Formula & Symmetry & Case & observed & Method & Remark & Result \\
\hline
NiAu & P4/nmm & - & - & PBEsol+SOC & - & theoretical band gap 0.00 eV \\
SrW2O6 & C2/m & -0.5% biaxial strain in the (001) plane & - & HSE06 & - & theoretical band gap 2.57 eV \\
K₃Ag₃P₂ & R-3m & - & - & r2SCAN & - & mean electron effective mass 0.31 electron masses \\
NbTa₂Mo₃ & Amm2 & - & - & WC & - & density of states within about 0.2 eV of the Fermi level 0.657 states/eV per atom \\
SrYNO & P4/mmm & - & - & SCAN & - & hole mass (harmonic mean over directions) 0.363 m_e \\
dilithium peroxide & P4₂/mnm & +0.8% strain applied along the [100] axis & - & HSE06+BSE & - & binding energy of the lowest direct exciton 3.846 eV; energy of the lowest bright exciton 4.940 eV \\
NaCaSeCl & R3m & - & - & PBEsol & without LO-TO splitting & highest zone-center phonon frequency 237 cm⁻¹ \\
gray antimony (Sb) & - & - & highest zone-centre phonon 150.1 cm⁻¹ (rhombohedral beta-antimony, Raman microscopy) & r2SCAN & without LO-TO splitting & highest zone-center phonon frequency 158 cm⁻¹ \\
VRuPtAu & Pmmm & - & - & r2SCAN & doubtful & formation energy -0.15 eV per atom \\
PdS₂Cl₆ & P-1 & under an applied pressure of 2 GPa & - & rVV10 & doubtful: it relaxed to a cell whose proportions differ from the given one's by over 8% & theoretical smallest direct gap 1.191 eV \\
IrRhPt₁₀ & I4/mmm & under an applied pressure of 3 GPa & - & PBEsol & - & volume 14.7 Å³ per atom \\
Li5NCl2 & R-3m & - & - & optB88-vdW & - & volume 14.0 Å³ per atom \\
La2YO3 & P-3m1 & -1.2% biaxial strain in the (0001) plane & - & MACE-MPA-0 (machine-learned potential) & - & volume 15.7 Å³ per atom \\
GeRu₂O₆ & P-31m & using the PbRu₂O₆ cell parameters & - & SCAN & - & theoretical band gap 0.00 eV \\
Au₂Al₃ & P-3m1 & using the Pt₂Al₃ cell parameters & - & WC & - & density of states within about 0.2 eV of the Fermi level 0.239 states/eV per atom \\
Mg₂PbSiP₄ & I-4 & - & - & PBEsol & - & theoretical band gap 0.85 eV \\